{"formula": "Li2CrO3", "sg": "C2/c", "xc": "PBE", "cell volume per atom [Å³/atom]": 10.2}
{"formula": "ZrTaN2", "sg": "C2/m", "case": "(010) surface, 7.6 Å film", "xc": "LDA", "density of states N(E) averaged over approximately E_F ± 0.2 eV [states/eV per atom]": 0.561}
{"formula": "TiAl", "sg": "P4/nmm", "lab value": "TiAl (P4/mmm): formation enthalpy -73 kJ/mol, or -0.38 eV/atom", "xc": "vdW-DF-cx", "remark": "doubtful: it includes the strain energy of another functional's geometry", "formation enthalpy [eV/atom]": -0.18}
{"formula": "BaTeS2", "sg": "P-421m", "xc": "SevenNet-0 (machine-learned potential)", "cell volume per atom [Å³/atom]": 29.1}
{"formula": "Ni3Fe", "case": "(111) film, about 8 Å thick, with Pt for the outermost Ni", "xc": "r²SCAN", "remark": "doubtful", "spin polarization P close to the Fermi level [%]": -48.75}
{"formula": "SC16 GaAs", "sg": "Pa-3", "case": "neutral As vacancy, 32-atom cell", "xc": "PBE+D4", "calculated energy of the lowest unoccupied state relative to the highest occupied state [eV]": 0.000}
{"formula": "Mg2AlN2I", "sg": "I-4m2", "case": "neutral I-site vacancy (VI), 30-atom supercell, elemental reference states", "xc": "r²SCAN", "formation energy E_f [eV]": 1.96}
{"formula": "Al3NPAs (010)", "sg": "Imm2", "case": "d_slab = 7.4 Å", "xc": "HSE06@PBE", "electron affinity χ [eV]": 3.69}
{"formula": "willemite-II Si3N4", "sg": "I-43d", "case": "Se-for-N substitution (SeN), site fraction 1/16", "xc": "HSE06", "remark": "doubtful", "net magnetic moment of the simulation cell (spin only) [μ_B]": 0.000, "maximum atom-resolved spin moment [μ_B]": 0.000}
{"formula": "SnGeSiC", "sg": "Pmn21", "xc": "LDA", "remark": "doubtful: it includes the strain energy of another functional's geometry", "mixing energy relative to Ge2SiC and Sn2SiC in the Pmn21 structure [meV atom⁻¹]": -17.55}
{"formula": "alpha-SnO", "case": "2D sheet, 4-layer-thick film", "xc": "PBE+D3(BJ)", "cleavage energy [J/m2]": 0.57}
{"formula": "TaAl12", "case": "(001) film, about 8 Å thick", "xc": "r²SCAN", "remark": "doubtful", "density of states N(E) averaged over approximately E_F ± 0.2 eV [states/eV per atom]": 0.379}
{"formula": "ScInSi2O7", "sg": "C2", "case": "N-for-O substitution (NO) (site 3 of 4), site fraction 1/21", "xc": "SCAN", "net magnetic moment of the simulation cell (spin only) [μ_B]": 1, "maximum atom-resolved spin moment [μ_B]": 0.571}
{"formula": "HfC", "sg": "P63mc", "case": "neutral Hf-site vacancy (VHf) (site 1 of 2), C-rich environment, 32 atoms per supercell", "xc": "MS2", "remark": "doubtful: it includes the strain energy of another functional's geometry", "formation energy E_f [eV]": 7.84}
{"formula": "hexagonal WN", "sg": "P-6m2", "lab value": "a = 2.893, c = 2.826 Å (hexagonal, WC type (Bh), possibly oxygen-containing)", "xc": "PBEsol", "cell length a [Å]": 2.847, "c [Å]": 2.878}
{"formula": "ZrCrRu2 (110)", "sg": "P4/mmm", "case": "d_slab = 8.9 Å", "xc": "PBE", "work function [eV]": 4.18}
{"formula": "Al4AsP3", "sg": "Pm", "xc": "PET-OMAD-S (machine-learned potential)", "formation enthalpy [eV/atom]": -0.26}
{"formula": "InGa3Se4", "case": "Zn-for-In substitution (ZnIn) in a sheet, site fraction 1/4", "xc": "PBE", "substitution energy [eV]": 0.61}
{"formula": "rhombohedral BiFeO3", "sg": "R3c", "case": "Co-for-Fe substitution (CoFe), site fraction 1/6", "xc": "HSE06", "calculated energy of the lowest unoccupied state relative to the highest occupied state [eV]": 2.343, "net magnetic moment of the simulation cell (spin only) [μ_B]": 1, "maximum atom-resolved spin moment [μ_B]": 3.928}
{"formula": "Si3C", "sg": "R-3m", "xc": "GFN1-xTB (tight binding)", "density of states N(E) averaged over approximately E_F ± 0.4 eV [states/eV per atom]": 0.161}
{"formula": "orthorhombic MgGeN2 (100)", "sg": "Pna21", "case": "d_slab = 5.5 Å", "lab value": "MgGeN2 (Pna21): band gap 4.28 eV (film, optical transmittance)", "xc": "HSE03", "calculated lowest direct bandgap [eV]": 2.496}
{"formula": "ZrNbZn2 (010)", "sg": "Amm2", "case": "d_slab = 7.9 Å", "xc": "r²SCAN", "work function [eV]": 3.48}
{"formula": "In2GaAs3 (100)", "sg": "I-4m2", "case": "d_slab = 6.3 Å", "xc": "PW91", "calculated lowest direct bandgap [eV]": 0.762}
{"formula": "CeRuPO (100)", "sg": "P4/nmm", "case": "d_slab = 6.0 Å", "xc": "PBEsol", "surface energy γ [J/m2]": 1.79}